DFT results

GGA-PBEsol predicts that CoPt₂Ni (C2/m, No. 12) has a volume of 13.0 Å³/atom.

GGA-PBEsol gives Ba₂CuAuO₄ (P4/mmm, No. 123) a volume of 16.5 Å³/atom.

PET-OMAD-S (machine-learned potential) gives HfRuIrAl (F4̄3m, No. 216) a volume of 15.0 Å³/atom.

GGA-PBEsol predicts that YZnNiGe₂ (F222, No. 22) has a volume of 16.4 Å³/atom.

r²SCAN predicts that PdPt2Bi2 (R-3m) has a volume of 21.4 Å³/atom.

PET-OMAD-S+D3(BJ) (machine-learned potential) predicts that wurtzite ZnO (P6₃mc, No. 186) (uniaxial strain ε = +0.5% along [11̄00]) has a volume of 11.6 Å³/atom. As measured, unstrained ZnO (P63mc) has a volume of 11.80 Å³/atom (diffraction).

GGA-PBEsol predicts that ZrSe (P4/nmm) has a volume of 19.6 Å³/atom.

LDA predicts that Co2FeSi (Fm-3m) has a volume of 10.3 Å³/atom.

HSE predicts that LiAg₃O₂ (Amm2, No. 38) has a volume of 14.1 Å³/atom. In experiments on LiAg3O2 (Ibam), the volume is 14.10 Å³/atom (diffraction).

r²SCAN gives CaPtN (P4/mmm) a volume of 16.5 Å³/atom.

r²SCAN predicts that NbAgCo₃Ni (R3m, No. 160) (-0.75% (0001) biaxial strain) has a volume of 12.6 Å³/atom.

HISS gives Ta₅Mo (Cmmm, No. 65) a volume of 17.6 Å³/atom.

HSE predicts that CaLa (P3̄m1, No. 164) has a volume of 41.8 Å³/atom.

GGA-PBEsol gives Sc4RuIr3 (I4/mmm) a volume of 16.1 Å³/atom.

AM05 predicts that La₂Cu₃Si (Pmm2, No. 25) has a volume of 20.5 Å³/atom.

r²SCAN predicts that Zr₂N₂O (I4/mmm, No. 139) has a volume of 17.8 Å³/atom.

r²SCAN gives ordered HgSn₀.₅Si₀.₅Sb₂ (I4̄, No. 82) a volume of 32.6 Å³/atom.

CHGNet 0.3.0 (machine-learned potential) predicts that ordered Cd₀.₇₅Hg₀.₂₅SbAs (R3m, No. 160) (remark: doubtful: it relaxed to a cell whose proportions differ from the given one's by over 8%) has a volume of 27.3 Å³/atom.

MACE-MPA-0 (machine-learned potential) gives CoSn₂ (Fm3̄m, No. 225) a volume of 19.6 Å³/atom. As measured, CoSn2 (I4/mcm) has a volume of 18.42 Å³/atom (diffraction).

LDA gives AgZn2AlSe4 (I-42m) a volume of 23.0 Å³/atom.

GGA-PBEsol gives diamond cubic Sn (uniaxial strain ε = -3% along [110]) a volume of 34.4 Å³/atom. Experiment gives unstrained Sn (Fd-3m) a volume of 34.19 Å³/atom (diffraction).

r²SCAN predicts that HgCdC4N4S4 (I-4) (-1.5% uniaxial strain along [100]) has a volume of 20.4 Å³/atom.

GGA-PBEsol predicts that AgCuZnGeS4 (I-4) has a volume of 19.5 Å³/atom.

CHGNet 0.3.0 (machine-learned potential) gives Sr₂CuO₃ (Immm, No. 71) a volume of 14.9 Å³/atom. As measured, it has a volume of 14.54 Å³/atom (diffraction).

AM05 predicts that ThCr2Si2-type SrRh₂As₂ (uniaxial strain ε = +1.2% along [001]) has a volume of 19.4 Å³/atom.

vdW-DF3-opt1 gives Ge₂AsPSe₂ (P1̄, No. 2) a volume of 23.6 Å³/atom.

r²SCAN gives L12 TiIr3 (Pm-3m) (+2% biaxial strain in the (001) plane) a volume of 14.6 Å³/atom. In the lab, unstrained TiIr3 (Pm-3m) shows a volume of 14.21 Å³/atom (diffraction).

r²SCAN gives La₂CrMoO₈ (C2, No. 5) (remark: doubtful) a volume of 13.7 Å³/atom.

PET-OMat-S (machine-learned potential) gives LaCoSn₅ (P4/mmm, No. 123) a volume of 24.5 Å³/atom.

r²SCAN gives V6NiPt (Pm-3) a volume of 13.1 Å³/atom.

MS0 predicts that TiIrAgGa (F4̄3m, No. 216) has a volume of 15.0 Å³/atom.

HISS predicts that SrLi₂Al₃ (P6/mmm, No. 191) has a volume of 20.4 Å³/atom.